Simulation summary

According to DFT (r2SCAN), zinc-blende gallium phosphide has a m*_DOS,e of 1.299 m_e, a lightest principal electron mass of 0.34 m_e, a m*_e along the heaviest axis of 0.34 m_e, a CB to CB+1 separation ΔE at the CBM k-point of 0.58 eV, a m*_DOS,h of 1.392 m_e and a hole effective mass in the lightest direction of 0.406 m_e. Experimentally, it has an electron mass of 0.35 m_e (zincblende, X minimum) and a hole mass of 0.5 m_e (zincblende, 300 K).
At the PBE, from the Fermi surface level, calcium carbide (CaC2) (space group Immm, No. 71) shows a direction-averaged plasma frequency of 3.84 eV.
At the DFT (r2SCAN) level, sodium hexafluorobismuthate (NaBiF6) (space group R-3, No. 148) (anion: F) shows a hydrolysis energy (forming HF) of -1.62 eV per H₂O.
According to DFT-LDA, tellurium tetrachloride (TeCl4) (space group I41/amd, No. 141) has an inverse absorption coefficient α⁻¹ at 30.4 nm from time-dependent density functional theory of 61.6 nm, an inverse absorption coefficient α⁻¹ at 58.4 nm from time-dependent density functional theory of 11.1 nm, a 30.4 nm reflectivity calculated with time-dependent DFT of 0.25 %, a 58.4 nm reflectivity calculated with time-dependent DFT of 10.2 % and an absorption length ratio L_abs(30.4 nm)/L_abs(58.4 nm) of 5.6.
At the DFT (r2SCAN) level, copper germanium sulfide (Cu2GeS3) (space group Cmc21, No. 36) shows a theoretical Kane parameter E_p for the transition across the lowest direct bandgap of 3.02 eV.
According to r2SCAN, of the electrons alone, at long wavelengths, potassium tin tribromide (KSnBr3) (space group R3c, No. 161) has a n_max − n_min of 0.072 and an optical refractive index of 2.029.
At the DFT (r2SCAN) level, NaSi2BO6 (space group P43212, No. 96) shows a magnetic moment of 0.0 μB/atom.
At the PBEsol with the coupling to phonons level, SrCoSn3 (space group I4mm) shows an electronic heat capacity coefficient γ_el of 7.17 mJ/(mol K²).
According to DFT (r2SCAN), Tc3HfB (space group Pm-3m, No. 221) has a maximum atomic magnetic moment μ_max of 0.49 μ_B, a spontaneous magnetization of 0.36 T, an absolute value of the spin polarization at E_F of 31 % and a FM stabilisation energy against the most favourable competing order of 26.4 meV per magnetic atom.
According to r2SCAN, from the optical spectrum, Sn3Ba (space group P63/mmc, No. 194) has a ħω_p (Drude) of 5.25 eV.
At the DFT (r2SCAN) level, rubidium triborate (RbB3O5) (space group P212121, No. 19) shows a formation enthalpy of -2.6 eV/atom.
At the DFT (r2SCAN) level, titanium nitride fluoride (TiNF) (space group Pbcm, No. 57) shows a theoretical energy gap of 1.3 eV.
According to DFT (PBE), Al2Pt2Mg (space group P-3m1, No. 164) has a crystal density of 9.13 g cm⁻³, an energy relative to competing phases of 34 meV/atom, a crystal binding energy relative to isolated atoms of 4.78 eV/atom and a DOS at E_F of 0.35 per eV per atom.
At the DFT (PBEsol) level, Ru2ZrSi2 (space group I4/mmm, No. 139) shows an electrical resistivity of a square nanowire 8 nm wide at 300 K of 25.0 micro-ohm cm.
At the DFT (r2SCAN) level, ScYAs2 (space group P4/mmm, No. 123) shows a crystal density of 5.18 g cm⁻³, an energy relative to competing phases of 48 meV/atom, a crystal binding energy relative to isolated atoms of 5.13 eV/atom and a DOS at E_F of 0.09 per eV per atom.
At the r2SCAN+rVV10 level, Na2NO3Cl (space group P2/c, No. 13) shows a crystal density of 2.28 g cm⁻³ and a crystal binding energy relative to isolated atoms of 3.75 eV/atom.
According to DFT (r2SCAN), Bi2RuZr6 (space group P-62m, No. 189) has a r.m.s. velocity on the Fermi surface of 2.90 10⁵ m/s and a plasma frequency anisotropy ω_p,max/ω_p,min of 2.39.
According to r2SCAN+rVV10, for one domain at 0 K, Er3LiSiS7 (space group P63, No. 173) has an absolute value of the piezoelectric charge constant d_33 along the c axis of 77.7 pC/N.
According to r2SCAN, of the electrons alone, at long wavelengths, NdSBr (space group P21/c, No. 14) has a n_max − n_min of 0.179 and an optical refractive index of 2.237.
According to hybrid DFT (HSE06), BaI4 (space group Cm) has a theoretical energy gap of 2.5 eV.
At the r2SCAN+rVV10 level, CdLi2TeI2 (space group Imm2, No. 44) shows a formation enthalpy of -1.0 eV/atom.
At the DFT (r2SCAN) level, Cr2BaAs2 (space group I4/mmm, No. 139) shows a maximum atomic magnetic moment μ_max of 3.17 μ_B, a spontaneous magnetization of 0.00 T, an absolute value of the spin polarization at E_F of 0.0 % and a FM stabilisation energy against the most favourable competing order of -134 meV per magnetic atom. Experiment gives Cr2BaAs2 (I4/mmm) an ordered moment of 1.88 μB (for Cr, at 2 K, by neutron diffraction, on a powder).
At the DFT (r2SCAN) level, CdAu2Th2 (space group P4/mbm, No. 127) shows a formation enthalpy of -0.6 eV/atom.
According to r2SCAN+rVV10, kawazulite (Bi2Te2Se) has a static ε_r of 60.